Simulation summary

## tetragonal BeHg₂Zn₂Se₅ (#119)
MACE-MPA-0 (machine-learned potential) results
compression modulus: 55 GPa

## orthorhombic CuBiHfS₄ (#74)
DFT-PBEsol results
lowest Γ-point phonon frequency excluding acoustic modes (imaginary reported as negative): 38.37 1/cm

## hexagonal YAgAs (#194)
DFT-HSE06 results
θD from elastic constants: 251.0 K

## tetragonal Rb₂CdZrO₄ (#82)
DFT-HSE06 results
lowest Γ-point phonon frequency excluding acoustic modes (imaginary reported as negative): 56.89 1/cm

## cubic magnesium hexafluorostannate (MgSnF₆) (#225)
DFT-r2SCAN results
V/N: 15.2 Å³/atom

## tetragonal Ti₂SiC (#123)
TPSS results
DOS near EF (about ±0.2 eV): 0.193 states/eV per atom
mean magnitude of the group velocity on the Fermi surface: 3.566 10⁵ m/s

## trigonal Al₅BN₆ (#157), +3% [0001] uniaxial strain, lateral dimensions fixed
AK13 results
theoretical minimum direct energy gap: 5.514 eV

## tetragonal RbFeSe₂ (#119)
DFT-PBEsol results
remark: not the ground state
lowest Γ-point phonon frequency excluding acoustic modes (imaginary reported as negative): 81.14 1/cm

## YNi2P2 (P-3m1)
DFT (LDA) results
DOS near EF (about ±0.2 eV): 0.711 states/eV per atom

## Ag7Pt (Fm-3m)
DFT-PBEsol results
remark: without LO-TO splitting
highest-frequency Γ mode without LO–TO splitting: 190 1/cm

## rutile-type zirconia (#136), +3% equibiaxial strain in (001), other strain components zero
MS-PBEl results
strain-induced change in total energy: 26.63 meV atom⁻¹
avg. in-plane stress (+ = tension): 10.47 GPa

## cubic WMnFeAl (#216)
SevenNet-0 (machine-learned potential) results
polycrystalline shear modulus in the Voigt-Reuss-Hill approximation: 58.93 GPa
E_VRH: 163.7 GPa
elastic modulus C11: 299.2 GPa
elastic modulus C12: 219.7 GPa
elastic modulus C44: 76.72 GPa
isotropic Poisson ratio (VRH): 0.389

## tetragonal Sr₂Pt₂GaGe (#99)
DFT-HSE06 results
enthalpy of formation: -0.76 eV atom⁻¹

## trigonal Ga₇AlN₅As₃ (#156), biaxially strained by -1.5% in the (0001) plane
DFT-r2SCAN results
lowest Γ-point phonon frequency excluding acoustic modes (imaginary reported as negative): 54.83 1/cm

## monoclinic Cu₂PbSTeSe (#4)
DFT-PBEsol results
V/N: 24.4 Å³/atom

## cubic Cu₃BiS₄ (#215)
DFT-r2SCAN results
DOS near EF (about ±0.2 eV): 0.591 states/eV per atom

## monoclinic zinc tungstate, +1.2% strain applied along the [001] axis
DFT (LDA) results
V/N: 10.7 Å³/atom
measured: unstrained ZnWO4 (P2/c): volume 11.03 Å³/atom (diffraction)

## rhombohedral Ca₂AuN (#160)
DFT-HSE06 results
enthalpy of formation: -0.73 eV atom⁻¹

## MoTaSnSe6 (P3m1)
SCAN+rVV10 results
V/N: 23.0 Å³/atom

## MgAgAs-type ScAuSn
DFT-HSE06 results
theoretical minimum direct energy gap: 1.732 eV

## cubic Nb₃W₅ (#229)
PET-OMat-S (machine-learned potential) results
remark: without LO-TO splitting
highest-frequency Γ mode without LO–TO splitting: 257 1/cm

## trigonal LaRhBiO₆ (#149)
DFT-HSE06 results
largest local spin magnetic moment μ_spin: 0.654 μB

## CdCN2 (R-3m), +0.75% uniaxial strain along [11-20]
mTASK results
theoretical E_gap: 3.60 eV

## orthorhombic HfVGa (#74)
DFT-PBEsol results
longitudinal wave velocity of the polycrystalline aggregate: 5.004 km s⁻¹
polycrystalline transverse sound velocity: 2.809 km s⁻¹
θD from elastic constants: 369.0 K